Calculated properties

Q: What does HSE06 give for RbCuHfTe3 (rubidium copper hafnium telluride) [P2_1/m]?
A: The calculated lowest direct bandgap is 0.67 eV.

Task: estimate the r²SCAN+rVV10 result for MgBe2Te3 (magnesium beryllium telluride) [Cc].
Answer: calculated lowest direct bandgap 2.70 eV

Task: estimate the HSE06 result for RbAlF4 (rubidium aluminum fluoride) [P-62m].
Answer: calculated lowest direct bandgap 9.60 eV

Task: estimate the r²SCAN+U result for ilmenite CoTiO3.
Answer: calculated lowest direct bandgap 2.91 eV

Q: What does PBE0 give for BaMgO2 (barium magnesium oxide) [P3_121]?
A: The calculated lowest direct bandgap is 5.59 eV, the density ρ is 4.76 g/cc and the energy above the convex hull of competing phases is 45 meV/atom.

Q: What does HSE06 give for InSbTe3 [R3m]?
A: The calculated lowest direct bandgap is 0.87 eV and the calculated electronic band gap E_g with SOC included is 0.14 eV.

Task: estimate the PBEsol result for double perovskite Ca2InTaO6.
Answer: calculated lowest direct bandgap 4.15 eV

Q: What does HSE06 give for MgHgSi2P4 [I-4]?
A: The calculated lowest direct bandgap is 2.20 eV.

Task: estimate the HSEsol result for sulvanite Cu3NbS4.
Answer: calculated lowest direct bandgap 3.16 eV, density ρ 4.18 g/cc and energy above the convex hull of competing phases -57 meV/atom

Task: estimate the HSE06 result for Sn3WO6 (tin tungsten oxide) [P6_3].
Answer: calculated lowest direct bandgap 2.82 eV

As measured, ZrO2 (P21/c) has a smallest direct gap of 5.3 eV (monoclinic, electron energy loss spectroscopy).
Q: What does r²SCAN give for monoclinic ZrO2 [P21/c]?
A: The calculated lowest direct bandgap is 4.19 eV.

Q: What does r²SCAN+U give for Fe-langasite Sr3Fe3NbSi2O14?
A: The calculated lowest direct bandgap is 3.18 eV.

Q: What does HSE06 give for In4SnSe8 [P-4]?
A: The calculated lowest direct bandgap is 1.56 eV and the calculated electronic band gap E_g with SOC included is 1.45 eV.

Task: estimate the HSE06 result for Pb2(SO4)F2 [C2/c].
Answer: calculated lowest direct bandgap 5.16 eV

Task: estimate the HSE06 result for Mg2CdSe3 [Cmc21].
Answer: calculated lowest direct bandgap 2.93 eV

Q: What does HSE06 give for perovskite SrCeO3?
A: The calculated lowest direct bandgap is 4.25 eV.

Task: estimate the HSE06 result for Ge4Sb2Te7 [R-3m].
Answer: calculated lowest direct bandgap 0.59 eV

In experiments on Cu2ZnSnS4 (kesterite, I-4), the density is 4.56 g/cm³.
Task: estimate the HSE06 result for wurtzite-stannite Cu2ZnSnS4.
Answer: calculated lowest direct bandgap 1.34 eV, calculated electronic band gap E_g with SOC included 1.34 eV, density ρ 4.51 g/cc and energy above the convex hull of competing phases 7 meV/atom

Q: What does HSE06 give for Sr2In2S5 [P-3m1]?
A: The calculated lowest direct bandgap is 1.39 eV.

In experiments on Ba2ZnS3 (Pnma), the band gap is 3.18 eV (powder, optical absorption spectrum).
Task: estimate the HSE06 result for Ba2ZnS3 (barium zinc sulfide) [Pnma].
Answer: calculated lowest direct bandgap 2.91 eV

Q: What does HSE06 give for Y4Ti3SnO14 (yttrium titanium tin oxide) [R-3m]?
A: The calculated lowest direct bandgap is 4.86 eV, the calculated electronic band gap E_g with SOC included is 4.82 eV, the density ρ is 5.36 g/cc and the energy above the convex hull of competing phases is 6 meV/atom.

Task: estimate the r²SCAN result for Cu2Al2TeSe3 [C2].
Answer: calculated lowest direct bandgap 1.38 eV

Task: estimate the r²SCANh result for Li2TiV2O6 (lithium titanium vanadium oxide) [C2/m].
Answer: calculated lowest direct bandgap 2.04 eV, density ρ 4.01 g/cc and energy above the convex hull of competing phases 42 meV/atom

Task: estimate the HSE06 result for La3InTe6 (lanthanum indium telluride) [Cmc2_1].
Answer: calculated lowest direct bandgap 1.70 eV